According to GGA-PBEsol, CrCoNi2 [P4/mmm] (remark: doubtful) has a volume of 10.5 Å³/atom.

At the r2SCAN+D3(BJ) level, SrZnAgSn2 [I-4m2] shows a volume of 24.6 Å³/atom.

At the r²SCAN level, BaIrTe [P-6m2] shows a volume of 28.8 Å³/atom.

According to rVV10, ScAlSb2S6 [R3m] has a volume of 22.7 Å³/atom.

At the GFN1-xTB (tight binding) level, GeSi7 [Pmm2] (+3% uniaxial strain along [001]) shows a volume of 22.5 Å³/atom.

At the SevenNet-0 (machine-learned potential) level, CaMoN2 [P63/mmc] shows a volume of 10.7 Å³/atom.

At the PET-OMat-S (machine-learned potential) level, Hg2GeSiAs4 [I-4] (-2% uniaxial strain along [001]) shows a volume of 25.7 Å³/atom.

According to optB88-vdW, InBr [Fm-3m] has a volume of 36.8 Å³/atom. As measured, InBr (Cmcm) has a volume of 32.67 Å³/atom (diffraction).